Crystal  Space group  Case  experimental value  Method  Remark  Result
Ag2BaFeV2O8  P-3m1  -  -  MGGAC  -  total magnetic moment per atom 0.29 μ_B/atom
vacancy-ordered double perovskite Rb$_{2}$ZrCl$_{6}$  -  -  volume = 29.29 Å³/atom (diffraction)  SevenNet-l3i5+D3(BJ) (machine-learned potential)  -  cell volume per atom 29.2 A^3/atom
ZrPdSn  Pnma  (100) surface, 13.0 Å film  -  r2SCAN  -  work function 4.38 eV
Mg4SSeTe2  I-4, #82  -  -  PBEsol  -  conduction-band effective mass 0.19 mₑ
Al3PAs2  I-4m2  (100) surface, 6.0 Å film  -  r2SCAN  doubtful: it includes the strain energy of another functional's geometry  γ$_{surf}$ 0.98 J m-2
anti-ThCr2Si2-type Gd$_{2}$BiO$_{2}$  -  -  -  PBEsol  -  electronic DOS in a window of about ±0.4 eV centered on the Fermi energy 0.148 states/eV per atom; spin polarization near the Fermi level -15.50 %; largest single-site spin moment (m$_{max}$) 6.827 μB
Cd$_{3}$Zn$_{4}$Te$_{7}$  No. 160  point defect $\mathrm{Cu_{Cd}}$ (site 2 of 3), sublattice concentration 1/9  -  r2SCAN  doubtful: the moment doesn't fit the electron count, so bands are partly filled on this k-mesh  net μ$_{spin}$ per cell 0.556 μB; largest single-site spin moment (m$_{max}$) 0.113 μB
Ti$_{3}$MoAl$_{2}$  No. 164  -  -  PBEsol  -  second-order elastic constant C$_{33}$ 275.5 GPa; second-order elastic constant C$_{44}$ 67.03 GPa; Hill-averaged Poisson ratio 0.294; speed of sound (longitudinal, polycrystalline) 6.794 km/s; isotropic aggregate V$_{S}$ 3.671 km/s; Debye temperature Θ$_{D}$ from the average sound velocity 487.9 K
WN$_{2}$  No. 181  (10$\bar{1}$1) facet, film 7.9 angstroms in thickness  -  PBEsol  -  CBM depth below vacuum 5.07 eV
La5Se4S  I4/mmm  (110) surface, 6.0 Å film  -  mBEEF  -  electronic DOS in a window of about ±0.2 eV centered on the Fermi energy 0.438 states/eV per atom
Ba$_{2}$CaYTe$_{4}$  No. 10  neutral point defect $\mathrm{Ca_{Y}}$, 32-site supercell, all Δμ = 0 relative to the elemental phases  -  HSE06  doubtful: it includes the strain energy of another functional's geometry  ΔE$_{f}$ -0.65 eV
FePt$_{3}$  No. 123  -  -  PBEsol+DMFT  -  largest persistent d-electron local moment in the paramagnet 2.915 μB; largest instantaneous d-shell magnetic moment 3.053 μB
Sr$_{2}$Zn$_{6}$Ga$_{3}$  No. 189  (10$\bar{1}$0) facet, film 20.0 angstroms in thickness  -  PBEsol  -  electronic DOS in a window of about ±0.2 eV centered on the Fermi energy 0.405 states/eV per atom
Au3Sb2  Pbam  (010) surface, 16.8 Å film  -  HSE06  -  work function 4.65 eV
Sn$_{2}$GeSi  No. 164  (10$\bar{1}$0) facet, 14.6 Å layer with hydrogen surface passivation  -  r²SCAN+SOC  -  electronic DOS in a window of about ±0.2 eV centered on the Fermi energy 0.040 states/eV per atom
BaMg$_{6}$AgAu$_{3}$  No. 38  -  -  LDA  doubtful: it includes the strain energy of another functional's geometry  ΔH$_{mix}$ relative to BaMg$_{6}$Ag$_{4}$ (P$\bar{6}$m2) and BaMg$_{6}$Au$_{4}$ (P$\bar{6}$m2) -4.989 meV/atom